Computed values

As1 In2 N1 (R3m), -2% [0001] uniaxial strain / MACE-MPA-0 (machine-learned potential) / volume 22 Å³/atom
ordered Sn₀.₁₂₅Si₀.₈₇₅ (R3m) / GFN1-xTB (tight binding) / volume 23 Å³/atom
Si7 Sn5 (Cm), under biaxial strain of +2% in the (001) plane / r²SCAN / volume 27 Å³/atom
ordered NaBr₀.₇₅Cl₀.₂₅ (Pm3̄m), under biaxial strain of -1% in the (001) plane / LDA / volume 23 Å³/atom
lonsdaleite-type Sn, under biaxial strain of -2% in the (112̄0) plane / GGA-PBE / volume 36 Å³/atom [experimental value: unstrained Sn (I41/amd): volume 27.06 Å³/atom (298 K, diffraction)]
Ag1 Pt1 Ru2 (P3m1) / r²SCAN / volume 15 Å³/atom
Co1 Fe1 (Pm3̄m), -2% [111] uniaxial strain / rSCAN / volume 11 Å³/atom [experimental value: unstrained Co1 Fe1 (Pm-3m): volume 11.66 Å³/atom (diffraction)]
GaAlNAs (P3m1), +2% biaxial strain in the (0001) plane / revPBE / volume 18 Å³/atom
Mo1 O4 Ta1 (I4₁md) / PET-OMat-S (machine-learned potential) (remark: doubtful: it relaxed to a cell whose proportions differ from the given one's by over 8%) / volume 12 Å³/atom
Ge3 Nb1 Si3 W2 (I4mm) / r²SCAN / volume 15 Å³/atom
CuInIr4O8 (F-43m) / MACE-MPA-0 (machine-learned potential) / volume 12 Å³/atom
O2 Sn1 (P3₁21), under biaxial strain of -0.5% in the (101̄0) plane / CHGNet 0.3.0+D3(BJ) (machine-learned potential) / volume 13 Å³/atom [experimental value: unstrained O2 Sn1 (P42/mnm): volume 11.91 Å³/atom (diffraction)]
HgBi3 (I4/mmm) / vdW-DF-cx / volume 29 Å³/atom
Ag1 In1 O1 S1 (R3m) / GGA-PBEsol / volume 16 Å³/atom
Ga1 Sb1 (I4̄m2) / LAK / volume 25 Å³/atom
Lu3 Ni4 Sb4 Y1 (P4̄3m), P = 3 GPa / r²SCAN / volume 20 Å³/atom
Cd3 Y1 (Fm3̄m), P = 2 GPa / LDA / volume 20 Å³/atom [experimental value: Cd3 Y1 (Fm-3m) at ambient pressure: volume 25.45 Å³/atom (diffraction)]
Cu2 Se1 (Pn3̄m) / revPBE / volume 26 Å³/atom [experimental value: Cu2 Se1 (F-43m): volume 16.60 Å³/atom (diffraction)]
Cd2TiSnO6 (R3), +2% biaxial strain in the (0001) plane / PET-OMAD-S (machine-learned potential) / volume 13 Å³/atom
Ca2 O6 Sn1 Ta1 (P4/mmm), P = 2.5 GPa / LDA / volume 12 Å³/atom
ordered Mg₀.₂₅Zn₀.₇₅O (I4̄2m), under biaxial strain of -1.2% in the (001) plane / PET-OMAD-S (machine-learned potential) / volume 12 Å³/atom
Ag5CuSn2 (Pm), +1.5% uniaxial strain along [100] / GGA-PBE / volume 19 Å³/atom
Cu2 Li1 Lu1 (Fm3̄m) / PBE+D3(BJ) / volume 16 Å³/atom
ordered In₀.₂₅Al₀.₇₅P (P3m1), under biaxial strain of +2% in the (112̄0) plane / GGA-PBE / volume 23 Å³/atom
Mo1 Si6 W2 (C2/m), +1.5% [100] uniaxial strain / PET-OMat-S (machine-learned potential) / volume 14 Å³/atom
Ba2 Mn1 Sb4 V1 (I4̄m2), under biaxial strain of +1.5% in the (001) plane / GGA-PBEsol (remark: not the ground state) / volume 29 Å³/atom
Al1 Ga1 In2 N6 Sc2 (Pm), under biaxial strain of +0.5% in the (010) plane / PET-MAD-S 1.6 (machine-learned potential) / volume 11 Å³/atom
As1 Co1 Zr1 (F4̄3m) / GGA-PBEsol / volume 16 Å³/atom
Al1 O3 Y1 (R3̄), P = 8 GPa / revPBE / volume 11 Å³/atom [experimental value: Al1 O3 Y1 (P63/mmc) at ambient pressure: volume 12.34 Å³/atom (diffraction)]
GeSi5N8 (I-4) / PET-MAD-S 1.6 (machine-learned potential) / volume 10 Å³/atom
C2 Nb1 Si1 (P3m1) / r²SCAN / volume 12 Å³/atom
Be12 Co1 (I4/mmm) / GGA-PBEsol / volume 8 Å³/atom